First-principles data

Na2LiMnF6 (No. 14) was studied in r2SCAN+U shifted to the HSE06 gap, where its direct optical absorption onset E_onset at 1 μm⁻¹ equals 3.69 eV, its calculated offset of the absorption onset above the band gap equals 0.11 eV, its direct optical absorption onset E_onset at 10 μm⁻¹ equals 6.27 eV, its direct absorption coefficient at 589 nm equals 0.00 per μm and its ideal solar cell efficiency for a 0.5 μm thick absorber with direct absorption only equals 0.5 %. TlAsF4 (No. 5) was studied in r2SCAN meta-GGA, where its principal EFG component Vzz at the Tl site equals 5.80 ×10²¹ V/m², its asymmetry parameter of the electric field gradient at Tl equals 0.04, its principal EFG component Vzz at the As site equals -24.4 ×10²¹ V/m², its asymmetry parameter of the electric field gradient at As equals 0.14, its absolute value of the nuclear quadrupole coupling constant of arsenic equals 183 MHz and its max. NQR freq. (As) equals 91.8 MHz. ZnCr2SnO6 (No. 146) was studied in r2SCAN+U, where its mean Bader effective charge QB of Zn equals 1.38 e, its mean Bader effective charge QB of Cr equals 1.88 e, its mean Bader effective charge QB of Sn equals 2.52 e and its mean Bader effective charge QB of O equals -1.28 e. When Ca2Pb (Pnma) is measured, the band gap is 0.46 eV (PbCl2 type) and the band gap is 0.46 eV (temperature dependence of resistivity). Within HSE06 hybrid DFT, Ca2Pb (Pnma) is found to have a calculated lowest direct bandgap of 0.36 eV, a calculated band gap in the presence of spin-orbit coupling of 0.21 eV and a calculated lowest direct bandgap including spin-orbit interaction of 0.21 eV.